Simulation summary

When Pd4Sb (I4/m, tetragonal) is calculated with r2SCAN meta-GGA, the cell volume per atom is 15.9 A^3/atom.

When AgAlSe2 (R-3m, rhombohedral) is calculated with HSE06 hybrid DFT, the calculated Eg^dir is 2.19 eV and the calculated energy gap including spin-orbit interaction is 1.78 eV. Measurements on AgAlSe2 (I-42d) find a band gap of 2.55 eV. Measurements on AgAlSe2 (chalcopyrite, I-42d) find a band gap of 2.55 eV.

We ran r2SCAN+U on V4O3F9 (P1) and found that its cell volume per atom is 12.5 A^3/atom.

When Pd2PtAu6 (C2/m) is calculated with r2SCAN meta-GGA, the reflectivity for light of wavelength 450 nm is 54 %, the reflectivity for light of wavelength 550 nm is 61 %, the reflectivity for light of wavelength 633 nm is 64 % and the reflectivity for light of wavelength 650 nm is 65 %.

We ran r2SCAN meta-GGA on Sr6Ag5Ga (Immm, orthorhombic) and found that its position of the reflectivity dip is 580 nm and its minimum reflectance of the dip is 38 %.

When KBa2Bi2O7 (I4mm, tetragonal) is calculated with r2SCAN meta-GGA, the luminous transmittance of a 10 nm thick film is 93 %, the spectral extent of optical hyperbolicity is 0.85 eV and the average interband dielectric loss factor ε″ over the 800–2500 nm band is 2.5.

When BaMnSnS4 (Fdd2, orthorhombic) is calculated with r2SCAN+rVV10, the modulus of rigidity is 17.0 GPa, the Young modulus is 44.3 GPa, the Poisson ratio is 0.30, the volumetric mass density is 3.85 g/cm³, the incompressibility K is 36.5 GPa and the elastic anisotropy (universal index) is 0.29. In experiments on it, the density is 3.74 g/cm³ (orthorhombic, directly measured density).

When Mg4Ni (I4/m, tetragonal) is calculated with r2SCAN meta-GGA, the perceptual lightness L* is 89, the colour parameter a* is -2, the CIE 1976 b* coordinate is -2 and the CIELAB chroma is 3.

When FeNiB (Pnma) is calculated with r2SCAN meta-GGA, the average Bader volume of Fe is 9.3 Å³, the average Bader volume of Ni is 9.7 Å³ and the average Bader volume of B is 8.1 Å³.

We ran r2SCAN meta-GGA on IrPt3Ge4 (Pm, monoclinic) and found that its E_form is -0.46 eV per atom.

When KLaFeAmO6 (F-43m, cubic) is calculated with r2SCAN+U, the electron effective mass m* is 1.50 m_e.

When C9H8ClN9O6 (P-1, triclinic) is calculated with r2SCAN+rVV10, the E_form is -0.05 eV per atom.

We ran r2SCAN+U on CoGeTeO6 (P-31c, trigonal) and found that its average spin moment per Co atom including induced moments is 3 μ_B.

When Li2Sn2S3 (C2/m) is calculated with r2SCAN meta-GGA, the n-type DOS effective mass is 0.32 m_e, the conduction-band effective DOS at 300 K is 4.4e+18 cm⁻³, the energy of the next conduction band above the lowest one is 0.88 eV, the hole effective mass is 0.66 m_e, the mdh* is 0.66 m_e and the valence band effective density of states Nv at 300 K is 1.3e+19 cm⁻³.

We ran r2SCAN meta-GGA on TiCrGeC (P-3m1, trigonal) and found that its shortest Cr–C bond length is 2.03 Å, its shortest Ti–C bond length is 2.11 Å and its shortest Cr–Ge bond length is 2.69 Å.

When Ti12In3Sn (Pmmm, orthorhombic) is calculated with r2SCAN meta-GGA, the 5s orbital population per Sn atom (occupied states) is 1.4, the occupied Sn 5s band centre relative to EF is -8.25 eV, the 5p orbital population per Sn atom (occupied states) is 3.4 and the occupied Sn 5p band centre relative to EF is -3.00 eV.

We ran r2SCAN meta-GGA on PuNiC2 (Amm2, orthorhombic) and found that its 6d orbital population per Pu atom (occupied states) is 2.1, its occupied Pu 6d band centre relative to EF is -4.48 eV, its 5f orbital population per Pu atom (occupied states) is 5.3, its occupied Pu 5f band centre relative to EF is -1.10 eV, its 3d orbital population per Ni atom (occupied states) is 8.6 and its occupied Ni 3d band centre relative to EF is -3.01 eV.

We ran r2SCAN+rVV10 on C11H8Cl2CuN2O (P-1, triclinic) and found that its 2p orbital population per C atom (occupied states) is 2.7, its normalized first moment of the occupied C 2p projected density of states about the VBM is -5.60 eV, its 2p orbital population per O atom (occupied states) is 4.5, its normalized first moment of the occupied O 2p projected density of states about the VBM is -4.11 eV, its 3p orbital population per Cl atom (occupied states) is 5.6 and its normalized first moment of the occupied Cl 3p projected density of states about the VBM is -1.80 eV.

We ran r2SCAN+rVV10 on NaInGeSe4 (I-4, tetragonal) and found that its hole effective mass in the ab plane is 1.7 m_e and its hole mass parallel to the c-axis is 1.5 m_e.

We ran r2SCAN meta-GGA on PaO(OH)Se (P21/m, monoclinic) and found that its n-type DOS effective mass is 16 m_e, its conduction-band effective DOS at 300 K is 1.7e+21 cm⁻³, its energy of the next conduction band above the lowest one is 0.00 eV, its hole effective mass is 0.48 m_e, its mdh* is 0.82 m_e and its valence band effective density of states Nv at 300 K is 1.8e+19 cm⁻³.

When RaAl(BO3)F2 (P63/m, hexagonal) is calculated with r2SCAN shifted to the HSE06 gap, the refractive index at 589 nm (E ⊥ c) is 1.65 and the refractive index along the c axis at 589 nm is 1.61.

We ran r2SCAN meta-GGA on BaMgPd2In4 (Amm2, orthorhombic) and found that its imaginary part of the interband dielectric function at 3 eV is 11 and its imaginary part of the interband dielectric function at 5 eV is 4.5.

When MgPt3 (Cmmm, orthorhombic) is calculated with r2SCAN meta-GGA, the Pt 5d partial density of states at the Fermi level per eV per Pt atom is 0.82.

When Sc5PtIn4 (P4/mmm, tetragonal) is calculated with r2SCAN meta-GGA, the perceptual lightness L* is 74, the colour parameter a* is -1, the CIE 1976 b* coordinate is -2 and the CIELAB chroma is 2.

When SrIrPdGa2 (I-4m2) is calculated with r2SCAN meta-GGA, the Pd quadrupolar coupling constant CQ (absolute value) is 70.3 MHz, the highest Pd NQR frequency is 21.1 MHz, the main component Vzz of the EFG tensor at Ga is -4.43 ×10²¹ V/m², the gallium electric field gradient (EFG) asymmetry parameter is 0.22, the Ga quadrupolar coupling constant CQ (absolute value) is 18.3 MHz and the highest Ga NQR frequency is 9.23 MHz.

We ran r2SCAN+rVV10 on ordered Sr0.5Ca0.5YSe2 (P2/m, monoclinic) and found that its E_form is -2.18 eV per atom.

We ran r2SCAN+rVV10 on C4H14B5NO11 (P-1, triclinic) and found that its main component Vzz of the EFG tensor at N is -2.07 ×10²¹ V/m², its nitrogen electric field gradient (EFG) asymmetry parameter is 0.82, its N quadrupolar coupling constant CQ (absolute value) is 1.03 MHz and its highest N NQR frequency is 0.979 MHz.

When Cs4YAc3O8 (R-3m, rhombohedral) is calculated with r2SCAN shifted to the HSE06 gap, the static index of refraction (electronic only) is 1.89, the optical permittivity ε_opt is 3.59, the refractive index at a wavelength of 589 nm is 1.93, the Δn(λ → ∞) is 0.045, the birefringence (λ = 589 nm) is 0.049 and the reciprocal dispersive power is 35.

When ordered CaPt2In0.5Al1.5 (P-4m2, tetragonal) is calculated with r2SCAN meta-GGA, the ε′(633 nm) is -12 and the dielectric loss factor ε″ at 633 nm wavelength is 12.

We ran r2SCAN+rVV10 on CsSmGeSe4 (P212121, orthorhombic) and found that its B/G is 1.99, its speed of sound (longitudinal) is 2.75 km/s, its shear wave velocity is 1.51 km/s, its average sound speed v_avg is 1.68 km/s, its Debye temperature is 159 K and its κL,min is 0.33 W m-1 K-1.

When TiPd2Cu (P4/mmm, tetragonal) is calculated with r2SCAN meta-GGA, the cell volume per atom is 14.3 A^3/atom.

We ran r2SCAN+rVV10 on InGa2Te4 (I-42m) and found that its shortest Ga–Te bond length is 2.70 Å and its shortest In–Te bond length is 2.82 Å.